Simulation summary

| compound | symmetry | case | functional | computed bandgap [eV] | observed |
|---|---|---|---|---|---|
| BiLa3O7 | Cmcm | - | G0W0 with spin-orbit coupling | 3.3 | - |
| ZnCu2SiTeS3 | Cm | - | HSE | 1.9 | - |
| Sn2K4Si3O12 | R-3c | - | evGW0 | 6.5 | - |
| YIrO4 | P21/c | - | HSE | 1.2 | - |
| Sr2CeMnO6 | P21/c | - | r²SCAN | 2.5 | - |
| kesterite ZnAg2SiS4 | - | - | HSE06+D3 | 3.0 | ZnAg2SiS4 (Pc): optical gap 3.28 eV |
| IrLi | Pmmn | - | r²SCAN | 0.0 | - |
| ordered GeSe0.75S0.25 | Pmn21 | start: r²SCAN | GW (G₀W₀@r²SCAN) | 1.1 | GeSe0.75S0.25 (alloy, Pnma): band gap 1.27 eV (nanostructure, diffuse reflectance) |
| SnTi2O6 | P42/mnm | - | HSE | 3.3 | - |
| FeCo16Ge7O32 | P-43m | - | r²SCAN | 0.0 | - |
| YRbS4 | P4/nbm | - | HSE | 2.0 | - |
| GaSc18Y8N27 | P3m1 | - | r²SCANh | 1.1 | - |
| Sn3In4O12 | P-1 | - | TASK | 2.7 | Sn3In4O12 (phase not stated): optical gap 3.5 eV (film, 1e+21 carriers per cm³, 298 K, rough value, sputtered at room temperature, degenerate n-type, optical transmission) |
| NiZnO2 | R-3m | - | HSE | 3.3 | - |
| anti-K2NiF4-type Ca4P2O | - | - | r²SCAN | 1.6 | - |
| MgZn2Se2S | Cmc21 | - | HSE | 3.2 | - |
| PbW17Se36 | P-6m2 | - | HSE | 0.6 | - |
| GaS | R-3m | - | HSE | 2.4 | GaS (3-layer polytype, R-3m): band gap 2.55 eV (film, room-temperature photoluminescence) |
| Mg3TeO6 | R-3 | - | r²SCAN | 4.0 | - |
| Mo8Eu4SrCs3O32 | F222 | - | HSE | 0.0 | - |
| Nb4Bi5AgO18 | Cm | - | r²SCAN | 2.5 | - |
| Ni19Ge12 | C2 | - | r²SCAN | 0.0 | - |
| ThZn12Si5O24 | P1 | - | r²SCANh | 3.5 | - |
| PdSb7Te16F48 | P1 | - | HSE | 0.3 | - |